With r²SCAN+U, we obtain for LiScVF6 [P42nm] an atomic volume of 11.9 Å^3/atom. Calculations on Cs3Np2Cl9 [R-3c] with r²SCAN+U yield an atomic volume of 34.3 Å^3/atom. With r2SCAN meta-GGA, we obtain for Ca2RuGa3 [P63/mmc] an atomic volume of 19.2 Å^3/atom. Calculations on Yb2PdGe6 [Amm2] with r2SCAN meta-GGA yield an atomic volume of 20.1 Å^3/atom. Experiment gives Yb2PdGe6 (Cmce) a volume of 19.70 Å³/atom (293 K, diffraction).